Calculated properties

Calculations on GeSi2Se6 (C2/c) with HSEsol yield a static permittivity of 9. Calculations on Fe5IrB2 (Amm2) with r²SCAN yield a largest atomic moment of 3.15 μB, a magnetisation of 1.97 T, a size of the spin polarisation at Fermi level of 30 % and a lead of parallel spins over the best other order of 18 meV per magnetic atom. With r²SCAN, we obtain for NaCuSiS3 (010) (Cc) a surface energy of 0.4 J/m2. Calculations on Cu9Al3Sn (P-43m) with r²SCAN yield a ratio of the second-greatest to the greatest of the three principal plasma energies of 1, a share of sunlight that a flat surface absorbs of 30 %, a transmittance of daylight through a film 10 nm thick of 21 %, a plasmonic quality −ε1/ε2 at 633 nm of 0.37, a reflectance at 633 nm of 61 % and a contrast of the reflectance between polarisations at 633 nm of 0 points. With r²SCANh, we obtain for YWN3 (Pna21) a net moment of 0.0 μB/atom. Calculations on Cu2ZnNiO4 (P2/c) with r²SCAN+U yield a volume of 10 Å³/atom. With HSE06, we obtain for Cu4CdZnP16 (P-1) a computed band gap of 1.2 eV. Calculations on Hf3TiTe2 (P4mm) with r²SCAN+D4 yield a density of 9.65 g/cm³, an energy above competing phases of 24 meV/atom and a states at Fermi level of 0.54 per eV per atom. Calculations on Ca2V5O14 (P1) with r²SCAN+U (remark: the magnetic order is undecided) yield a largest atomic moment of 0.75 μB, a magnetisation of 0.04 T and a lead of parallel spins over the best other order of 0.0 meV per magnetic atom. Calculations on Li2AcAlS4 (P3121) with r²SCAN yield a shear modulus of 28 GPa and a Young's modulus of 71 GPa. With r²SCAN, we obtain for the (001) surface of TaGeSi (I4mm) a surface energy of 1.6 J/m2. With r²SCAN+rVV10, we obtain for lead diselenide (PbSe2) (P-3m1) a density of 7.79 g/cm³, a cohesive energy of 3.00 eV/atom and a states at Fermi level of 0.601 per eV per atom. With HSE06, we obtain for Ni2Zr3S6 (R3) a computed least direct gap of 1.33 eV. Calculations on HfB2O5 (P21/c) with r²SCAN yield a mean linear thermal expansion at 300 K in the full quasi-harmonic approximation by r2SCAN of 4.5 10⁻⁶/K and a share of the positive part of the expansion at 300 K that modes with a negative Grüneisen parameter cancel, by r2SCAN of 0.00 %. Calculations on gamma-BiB3O6 (P21/c) with r²SCAN yield a volume of 9 Å³/atom. Experimentally, BiB3O6 (C2) has a volume of 11.13 Å³/atom (diffraction). Calculations on TlAgTiTe3 (Cmcm) with r²SCAN yield a volume of 28 Å³/atom.